Calculated properties

Ac3ThBi4 [C2/m] / isotropic Eliashberg theory in r²SCAN / superconducting temperature by isotropic Eliashberg theory in r2SCAN 0.0 K
CuAl3 [P4/mmm] / isotropic Eliashberg theory in r²SCAN / superconducting temperature by isotropic Eliashberg theory in r2SCAN 0.0 K
HoMgRuH₆ [F4̄3m, #216] / isotropic Eliashberg theory in r²SCAN / superconducting temperature by isotropic Eliashberg theory in r2SCAN 28.9 K
LiTa₄C₄ [I4/m, #87] / isotropic Eliashberg theory in r²SCAN / superconducting temperature by isotropic Eliashberg theory in r2SCAN 1.0 K
Ti₃NbW₂C₆ [C2/m, #12] / isotropic Eliashberg theory in r²SCAN / superconducting temperature by isotropic Eliashberg theory in r2SCAN 11.6 K
Pd₃BH [R3c, #161] / isotropic Eliashberg theory in r²SCAN / superconducting temperature by isotropic Eliashberg theory in r2SCAN 0.5 K
YSc₂Se₃ [P3̄m1, #164] / isotropic Eliashberg theory in r²SCAN / superconducting temperature by isotropic Eliashberg theory in r2SCAN 8.8 K
ZrPd2Be3 [P6/mmm] / isotropic Eliashberg theory in r²SCAN / superconducting temperature by isotropic Eliashberg theory in r2SCAN 20.4 K
LiLaMg₂ [Cmcm, #63] / isotropic Eliashberg theory in r²SCAN / superconducting temperature by isotropic Eliashberg theory in r2SCAN 0.5 K
Nb₂B₂C [R3̄m, #166] / isotropic Eliashberg theory in r²SCAN / superconducting temperature by isotropic Eliashberg theory in r2SCAN 21.6 K
Li₄IrN₂ [P6₃/mmc, #194] / isotropic Eliashberg theory in r²SCAN / superconducting temperature by isotropic Eliashberg theory in r2SCAN 0.0 K
Sc₃Bi₂Se [Fddd, #70] / isotropic Eliashberg theory in r²SCAN / superconducting temperature by isotropic Eliashberg theory in r2SCAN 0.0 K
Ti2Pt9Sn [P-3m1] / isotropic Eliashberg theory in r²SCAN / superconducting temperature by isotropic Eliashberg theory in r2SCAN 0.0 K
ZrNb2SnH6 [I4/mmm] / isotropic Eliashberg theory in r²SCAN / superconducting temperature by isotropic Eliashberg theory in r2SCAN 4.5 K
La₆YS₈ [Fm3̄m, #225] / isotropic Eliashberg theory in r²SCAN / superconducting temperature by isotropic Eliashberg theory in r2SCAN 0.0 K
YB2C2 [P4/mbm] / isotropic Eliashberg theory in r²SCAN / superconducting temperature by isotropic Eliashberg theory in r2SCAN 2.6 K; vs experiment: superconducting temperature 1 K (by heat capacity, on a textured polycrystal)
antifluorite dirhodium phosphide / isotropic Eliashberg theory in r²SCAN / superconducting temperature by isotropic Eliashberg theory in r2SCAN 0.0 K; vs experiment: superconducting temperature 1.3 K (C1, formula printed as PRh2)
CsHo₂Te₃ [R3m, #160] / isotropic Eliashberg theory in r²SCAN / superconducting temperature by isotropic Eliashberg theory in r2SCAN 0.0 K
Ra₆IrPt₂ [C2/m, #12] / isotropic Eliashberg theory in r²SCAN / superconducting temperature by isotropic Eliashberg theory in r2SCAN 0.0 K
AgIr₃O₈ [C2/m, #12] / isotropic Eliashberg theory in r²SCAN / superconducting temperature by isotropic Eliashberg theory in r2SCAN 0.0 K
Zr₂Nb₂In [P4/nmm, #129] / isotropic Eliashberg theory in r²SCAN / superconducting temperature by isotropic Eliashberg theory in r2SCAN 10.0 K
AcCd₂ [Imma, #74] / isotropic Eliashberg theory in r²SCAN / superconducting temperature by isotropic Eliashberg theory in r2SCAN 2.0 K
MgAg₄ [I4/m, #87] / isotropic Eliashberg theory in r²SCAN / superconducting temperature by isotropic Eliashberg theory in r2SCAN 0.0 K
TiC₄ [R3̄m, #166] / isotropic Eliashberg theory in r²SCAN / superconducting temperature by isotropic Eliashberg theory in r2SCAN 0.6 K
TiPt₆Sn [Fm3̄m, #225] / isotropic Eliashberg theory in r²SCAN / superconducting temperature by isotropic Eliashberg theory in r2SCAN 0.0 K
rock-salt zirconium nitride [Fm3̄m, #225] / isotropic Eliashberg theory in r²SCAN / superconducting temperature by isotropic Eliashberg theory in r2SCAN 13.6 K; vs experiment: superconducting temperature 10.47 K (rocksalt)
Sc2Os3Al [P63/mmc] / isotropic Eliashberg theory in r²SCAN / superconducting temperature by isotropic Eliashberg theory in r2SCAN 7.8 K
tantalum diboride [R3̄m, #166] / isotropic Eliashberg theory in r²SCAN / superconducting temperature by isotropic Eliashberg theory in r2SCAN 0.0 K
ordered W₀.₂₅Mo₀.₇₅Re [C2, #5] / isotropic Eliashberg theory in r²SCAN / superconducting temperature by isotropic Eliashberg theory in r2SCAN 17.7 K
MgZn2-type ScRe₂ / isotropic Eliashberg theory in r²SCAN / superconducting temperature by isotropic Eliashberg theory in r2SCAN 3.3 K; vs experiment: superconducting temperature 4.2 K (MgZn2 type)
ThHg3 [P63/mmc] / isotropic Eliashberg theory in r²SCAN / superconducting temperature by isotropic Eliashberg theory in r2SCAN 0.4 K
YScAl₆ [P4/mmm, #123] / isotropic Eliashberg theory in r²SCAN / superconducting temperature by isotropic Eliashberg theory in r2SCAN 0.0 K